DFT results

- SrCa$_{4}$MgS$_{6}$ (C2/m): DFT-HSE06 calculated E$_{gap}$ 3.5 eV
- Au (Cmcm): SCAN calculated E$_{gap}$ 0.0 eV [experiment: Au (Fm-3m): band gap = 0 eV (a metal, no gap)]
- N (P63/mmc), -1% biaxial strain in the (0001) plane: PBEsol+D3 calculated E$_{gap}$ 7.0 eV [experiment: N2 (Pa-3): optical gap = 8.5 eV (film, 6 K, VUV absorption)]
- barium hexafluorostannate (Fm-3m, cubic), under biaxial strain of -0.8% in the (111) plane: B3LYP calculated E$_{gap}$ 8.3 eV
- CdZn7O8 (P3m1): B1WC calculated E$_{gap}$ 1.5 eV
- 1T''-VTe$_{2}$ (C2/m): DFT (LDA) calculated E$_{gap}$ 0.0 eV
- PtS (P4$_{2}$/mmc), (001) plane strained biaxially by -0.75%: GW (G0W0 from PBE) calculated E$_{gap}$ 1.0 eV [experiment: unstrained PtS (tetragonal, B17, P42/mmc): optical gap = 0.8 eV (polycrystal)]
- La$_{2}$AlSi$_{2}$ (Immm), in the unit cell of Sc$_{2}$AlSi$_{2}$: DFT-r2SCAN calculated E$_{gap}$ 0.0 eV
- C$_{5}$H$_{11}$NO$_{2}$ (P2$_{1}$/c), P = 2 GPa: rVV10 calculated E$_{gap}$ 5.6 eV
- Fe$_{3}$Ni (P2/m): BEEF-vdW calculated E$_{gap}$ 0.0 eV
- Ag$_{4}$CuNiSn$_{2}$ (Pm), under uniaxial strain of -0.5% in the [100] direction: BLYP (remark: doubtful: it relaxed to a cell whose proportions differ from the given one's by over 8%) calculated E$_{gap}$ 0.0 eV
- Fe$_{4}$Pt$_{3}$Co (C2/m): DFT-HSE06 calculated E$_{gap}$ 0.0 eV
- BaRh$_{2}$Sn (P6$_{3}$/mmc), (10-10) plane strained biaxially by -2%: r2SCAN+SOC calculated E$_{gap}$ 0.0 eV
- Ru$_{6}$Al$_{4}$SiGe (C2/m), under uniaxial strain of +1% in the [100] direction: optB88-vdW calculated E$_{gap}$ 0.0 eV
- GeAs$_{4}$S$_{7}$ (P-3m1), in the unit cell of GeSb$_{4}$S$_{7}$: HSEsol calculated E$_{gap}$ 0.4 eV
- SnZn$_{5}$S$_{2}$Se$_{4}$ (C2/m): DFT-HSE06 calculated E$_{gap}$ 0.5 eV
- lithium aluminum diselenide (Pmm2): DFT-HSE06 calculated E$_{gap}$ 3.3 eV [experiment: LiAlSe2 (Pna21): band gap = 3.6 eV (powder, optical band gap)]
- WMo$_{3}$S$_{4}$Te$_{4}$ (P-6m2): v2-sregTM calculated E$_{gap}$ 0.0 eV
- Fe$_{3}$Al$_{5}$ (Cmmm): DFT-r2SCAN calculated E$_{gap}$ 0.0 eV
- monoclinic BaBiO$_{3}$ (C2/m), +5.4% shear, axes [010] and [100]: r2SCAN+rVV10 calculated E$_{gap}$ 0.3 eV
- Bi$_{2}$Se$_{3}$O$_{10}$ (C2/c): DFT-HSE06 calculated E$_{gap}$ 4.9 eV
- ordered Cs$_{1.5}$Na$_{0.5}$S (P-4m2): PBEsol0 calculated E$_{gap}$ 3.1 eV
- Mg$_{2}$Mn$_{2}$S$_{3}$Se (Cm), under uniaxial strain of +2% in the [001] direction: M06-2X calculated E$_{gap}$ 5.3 eV
- tetragonal CaTiO3 (I4/mcm), -0.75% uniaxial strain along [110]: evGW0@r2SCAN calculated E$_{gap}$ 4.4 eV [experiment: unstrained CaTiO3 (Pnma): band gap = 3.4 eV (ceramic, approximate)]
- Ga2Sb2Se3Te3 (Imm2), on the lattice of Sc2Sb2Se3Te3: DFT-PBEsol calculated E$_{gap}$ 0.0 eV
- SbSeCl (Pm): HSE06+D3(BJ) calculated E$_{gap}$ 1.2 eV
- C$_{52}$H$_{46}$O$_{4}$ (P-1), P = 2 GPa: non-SCC DFTB+LJ (tight binding) calculated E$_{gap}$ 2.2 eV
- Cs5AuAsP (R-3m), R-3m order with 100% unlike pairs: DFT-r2SCAN calculated E$_{gap}$ 1.0 eV
- Sr2ZnGa (R3m): DFT-PBEsol calculated E$_{gap}$ 0.0 eV
- Pd$_{3}$Zn$_{2}$In (P4/mmm), under uniaxial strain of -3.6% in the [100] direction: DFT-HSE06 calculated E$_{gap}$ 0.0 eV
- MnCoNiAu$_{6}$ (Cm): DFT-HSE06 calculated E$_{gap}$ 0.0 eV
- Cu$_{4}$AlGaO$_{7}$ (P6$_{3}$/mmc): DFT-PBEsol calculated E$_{gap}$ 0.0 eV